SCAN gives Al6InBN8 [P3m1, No. 156] a hole mass (harmonic mean over directions) of 0.795 m_e.
GGA-PBEsol predicts that VGaS4 [Pnc2, No. 30] has a density of states within about 0.4 eV of the Fermi level of 0.446 states/eV per atom, a shear modulus (Hill average) of 40.08 GPa, a Young's modulus (Hill average) of 104.5 GPa, a Poisson's ratio (Hill average) of 0.304, a longitudinal speed of sound in a polycrystal of 5.956 km/s and a transverse speed of sound in a polycrystal of 3.163 km/s.
HSEsol predicts that Pb4Si3 [R3m] (on the lattice of Sn4Si3) has a theoretical band gap of 0.00 eV.
LDA (VWN) gives delta-Ni2Al3 (strained +4.5% in shear between [1-100] and [11-20]) a density of states within about 0.2 eV of the Fermi level of 0.263 states/eV per atom.
Stillinger-Weber (force field) gives 6H-zinc sulfide (+1.5% strain applied along the [11-20] axis) a volume of 19.8 Å³ per atom. In experiments on unstrained ZnS (16-layer polytype, P63mc), the volume is 19.78 Å³/atom (diffraction).
HSE06@PBE gives vacancy-ordered double perovskite cesium platinum iodide ((111) in-plane biaxial strain of +1.5%) a theoretical smallest direct gap of 1.361 eV. Experiment gives unstrained Cs2PtI6 (Fm-3m) an optical gap of 1.3 eV (powder, UV-vis-NIR with integrating sphere).
GGA-PBEsol gives SnGeGa4Se8 [R3m, No. 160] a density of states within about 0.4 eV of the Fermi level of 0.365 states/eV per atom.
GGA-PBEsol predicts that CoHfGe [Pnma, No. 62] has a volume of 14.7 Å³ per atom.
GGA-PBEsol gives Zn6CoLa [P4/mmm, No. 123] (remark: not the ground state; without LO-TO splitting) a highest zone-center phonon of 239 cm⁻¹.
GGA-PBE predicts that Co3YSi2 [Imma, No. 74] has a lattice constant a of 6.879 Å, a lattice constant b of 9.052 Å and a lattice constant c of 5.239 Å.
GGA-PBEsol predicts that SnNi6Cr [P4/mmm, No. 123] (-1% strain applied along the [001] axis) has a magnetic moment of 0.23 μB per atom.
r²SCAN predicts that Al5P2AsSb2 [P1, No. 1] has a volume of 24.2 Å³ per atom.
GGA-PBEsol predicts that Mn2Co3Al [Cmmm] (-1% uniaxial strain along [001]) has a volume of 11.1 Å³ per atom.
PET-MAD-S 1.6 (machine-learned potential) predicts that V5Si [Cmmm, No. 65] ((001) in-plane biaxial strain of +1%) has an energy relative to the unstrained cell of 2.464 meV/atom and a mean in-plane stress, positive in tension of 2.892 GPa.
GGA-PBEsol predicts that Pb2Nb3Ti3 [R32, No. 155] has a reflectance at 589 nm of 56.32 %, an extinction coefficient at 589 nm of 3.417, a refractive index at 193 nm of 1.731 and an extinction coefficient at 193 nm of 2.477.
r²SCAN predicts that GaPd2Ba [R-3m, No. 166] (-1.5% biaxial strain parallel to (0001), zero out-of-plane strain) has a mean distance to the nearest neighbour of 2.761 Å and a longest distance from Ba to its first shell of neighbours of 3.760 Å.